First-principles data

Q: What does LDA give for GeO2 [Fm-3m]?
A: The density of states within about 0.2 eV of the Fermi energy is 0.099 states/eV per atom.

Task: estimate the r2SCAN result for Al4P3As [Amm2] (-1.2% uniaxial strain along [010]).
Answer: m_e* 0.31 m0

Q: What does r2SCAN give for FeRuBi2O6 [R3] (+1% (0001) biaxial strain)?
A: The total magnetic moment per atom is 0.5 μ_B/atom.

Task: estimate the PET-MAD-S 1.6+D3(BJ) (machine-learned potential) result for Ba2YNbO6 [Fm-3m] (+1% biaxial strain in the (111) plane) (remark: without LO-TO splitting).
Answer: ω_max(Γ) 782 cm⁻¹
In experiments on unstrained Ba2YNbO6 (Fm-3m), the highest zone-centre phonon is 806 cm⁻¹ (powder, Raman).